Simulation summary

LiGeBS$_{4}$ (I$\bar{4}$) was studied in r2SCAN meta-GGA, where its ΔE$_{hull}$ equals 3 meV/atom, its cohesion energy equals 4.06 eV/atom and its D$_{calc}$ equals 2.72 g/cc. Pt$_{4}$LaCa (F$\bar{4}$3m) was studied in r2SCAN meta-GGA, where its mean Ca Bader volume equals 12.7 Å^3, its mean La Bader volume equals 19.9 Å^3 and its mean Pt Bader volume equals 20.8 Å^3. Within r2SCAN meta-GGA, Au$_{2}$Ag$_{8}$Pt (Immm) is found to have a shortest Pt–Ag bond length of 2.75 Å, a shortest Ag–Au bond length of 2.77 Å and an Ag–Ag nearest-neighbor distance of 2.82 Å. Sn$_{3}$RuY (I4mm) was studied in r2SCAN meta-GGA, where its density of states at the Fermi energy equals 0.37 per eV per atom. Within r2SCAN meta-GGA, GaPd$_{2}$Sr$_{2}$ (Immm) is found to have a C11 of 108 GPa, a C12 of 46.2 GPa, a C13 of 37.8 GPa, a C22 of 83.3 GPa, a C23 of 25.5 GPa and a C33 of 79.2 GPa. Within r2SCAN+rVV10, Rb3Ce2UTe6 (C2/m) is found to have a ΔE$_{hull}$ of 0.0 meV/atom, a cohesion energy of 4.21 eV/atom and a D$_{calc}$ of 5.39 g/cc. GaInS$_{3}$ (P6$_{1}$) was studied in r2SCAN meta-GGA, where its electric field gradient V$_{zz}$ at In equals -4.26 ×10²¹ V/m², its η of the EFG at In equals 0.56, its magnitude of C$_{Q}$(In) equals 79.5 MHz, its highest In NQR frequency equals 12.9 MHz, its electric field gradient V$_{zz}$ at Ga equals -3.00 ×10²¹ V/m² and its η of the EFG at Ga equals 0.79. CuCaCsH$_{4}$ (P2$_{1}$/m) was studied in r2SCAN meta-GGA, where its B/G equals 1.88, its longitudinal sound velocity equals 3.45 km/s, its transverse elastic wave velocity v$_{t}$ equals 1.92 km/s, its average speed of sound equals 2.14 km/s, its Debye temperature T$_{D}$ equals 251 K and its minimum lattice contribution to the thermal conductivity equals 0.63 W/m-K. Zr$_{13}$S$_{24}$ (P$\bar{1}$) was studied in r2SCAN meta-GGA, where its N_4d(E$_{F}$) of Zr in states/(eV·Zr atom) equals 0.73 and its N_3p(E$_{F}$) of S in states/(eV·S atom) equals 0.093. Within r2SCAN shifted to the HSE06 gap, BiLi$_{5}$O$_{5}$ (C2/m) is found to have a n (E ∥ b, λ = 589 nm) of 1.91, a RI at 589 nm (along a) of 1.91 and a refractive index at 589 nm normal to the ab plane of 1.93. ferroelectric thiourea (CH$_{4}$N$_{2}$S) was studied in r2SCAN + spin-orbit coupling, where its spin splitting of the valence band equals 0.00 meV and its spin splitting of the conduction band equals 0.00 meV. C$_{8}$H$_{18}$N$_{4}$O$_{5}$ (C2) was studied in r2SCAN+rVV10, where its volume per atom equals 7.9 Å3/atom. Measurements on it find a volume of 8.28 Å³/atom (122 K, diffraction).